{"compound": "Lu2Zr4O11", "space_group": "Cm", "method": "HSE06 hybrid DFT", "calculated minimum vertical gap between the valence and conduction bands [eV]": 5.72}
{"compound": "LiAlSn3O8", "space_group": "P63mc", "method": "HSE06 hybrid DFT", "calculated minimum vertical gap between the valence and conduction bands [eV]": 4.09, "crystal density [g cm⁻³]": 5.84, "energy relative to the most stable decomposition products [meV per atom]": 98}
{"compound": "ordered Hf0.5Ti0.5O2", "space_group": "C2/c", "method": "HSE06 hybrid DFT", "calculated minimum vertical gap between the valence and conduction bands [eV]": 4.91}
{"compound": "LiVS2", "space_group": "R-3m", "method": "HSE06 hybrid DFT", "calculated minimum vertical gap between the valence and conduction bands [eV]": 1.60}
{"compound": "zinc-blende MnTe", "method": "HSE06 hybrid DFT", "calculated minimum vertical gap between the valence and conduction bands [eV]": 2.79, "experiment": "MnTe (zincblende, F-43m): band gap = 3.18 eV (film, 10 K)"}
{"compound": "Zr(SeO3)2", "space_group": "P21/c", "method": "HSE06 hybrid DFT", "calculated minimum vertical gap between the valence and conduction bands [eV]": 5.22, "calculated band-gap energy (incl. SOC) [eV]": 5.22}
{"compound": "CeTiO4", "space_group": "I41/amd", "method": "r2SCAN+U", "calculated minimum vertical gap between the valence and conduction bands [eV]": 2.04}
{"compound": "V2Mo3O14", "space_group": "P2/c", "method": "r2SCAN+U", "calculated minimum vertical gap between the valence and conduction bands [eV]": 1.84}
{"compound": "FeGeS", "space_group": "Pmn21", "method": "HSE06 hybrid DFT", "calculated minimum vertical gap between the valence and conduction bands [eV]": 1.48}
{"compound": "SrTa2Si4O14", "space_group": "Amm2", "method": "HSEsol", "calculated minimum vertical gap between the valence and conduction bands [eV]": 5.42, "crystal density [g cm⁻³]": 4.43, "energy relative to the most stable decomposition products [meV per atom]": 29}
{"compound": "Y2IrO6", "space_group": "P21/c", "method": "HSE06 hybrid DFT", "calculated minimum vertical gap between the valence and conduction bands [eV]": 1.86, "calculated band-gap energy (incl. SOC) [eV]": 1.74}
{"compound": "ordered ZnGeAs0.5P1.5", "space_group": "C2", "method": "HSE06 hybrid DFT", "calculated minimum vertical gap between the valence and conduction bands [eV]": 1.94, "crystal density [g cm⁻³]": 4.44, "energy relative to the most stable decomposition products [meV per atom]": 4}
{"compound": "AlN", "space_group": "P4332", "method": "HSE06 hybrid DFT", "calculated minimum vertical gap between the valence and conduction bands [eV]": 1.58, "experiment": "AlN (F-43m): smallest direct gap = 5.93 eV (film, spectroscopic ellipsometry)"}
{"compound": "OsSi2", "space_group": "Cmce", "method": "r2SCAN meta-GGA", "calculated minimum vertical gap between the valence and conduction bands [eV]": 1.22}
{"compound": "MgNi10V2O16", "space_group": "R-3m", "method": "r2SCAN+U", "calculated minimum vertical gap between the valence and conduction bands [eV]": 1.36}
{"compound": "BaSrPdO3", "space_group": "Fddd", "method": "HSE06 hybrid DFT", "calculated minimum vertical gap between the valence and conduction bands [eV]": 2.11, "calculated band-gap energy (incl. SOC) [eV]": 2.12}
{"compound": "Sr3PbTe4", "space_group": "R-3m", "method": "HSE06 hybrid DFT", "calculated minimum vertical gap between the valence and conduction bands [eV]": 2.32}
{"compound": "Rb2Si2O5", "space_group": "R-3", "method": "HSE06 hybrid DFT", "calculated minimum vertical gap between the valence and conduction bands [eV]": 5.97, "calculated band-gap energy (incl. SOC) [eV]": 5.89}
{"compound": "Ga4Hf5O16", "space_group": "C2/m", "method": "HSE06 hybrid DFT", "calculated minimum vertical gap between the valence and conduction bands [eV]": 5.26, "calculated band-gap energy (incl. SOC) [eV]": 5.26}
{"compound": "ordered Mg0.5Zn0.5Se", "space_group": "Pmc21", "method": "HSE06 hybrid DFT", "calculated minimum vertical gap between the valence and conduction bands [eV]": 2.94}
{"compound": "CdAsP", "space_group": "I212121", "method": "HSE06 hybrid DFT", "calculated minimum vertical gap between the valence and conduction bands [eV]": 1.78}
{"compound": "Cu2ZnTiTe4", "space_group": "P-42m", "method": "HSE06 hybrid DFT", "calculated minimum vertical gap between the valence and conduction bands [eV]": 2.03, "crystal density [g cm⁻³]": 5.52, "energy relative to the most stable decomposition products [meV per atom]": -9}
{"compound": "AgCuWTe4", "space_group": "I222", "method": "HSE06 hybrid DFT", "calculated minimum vertical gap between the valence and conduction bands [eV]": 1.31}
{"compound": "Na2AlNbO5", "space_group": "Ima2", "method": "HSE06 hybrid DFT", "calculated minimum vertical gap between the valence and conduction bands [eV]": 4.06}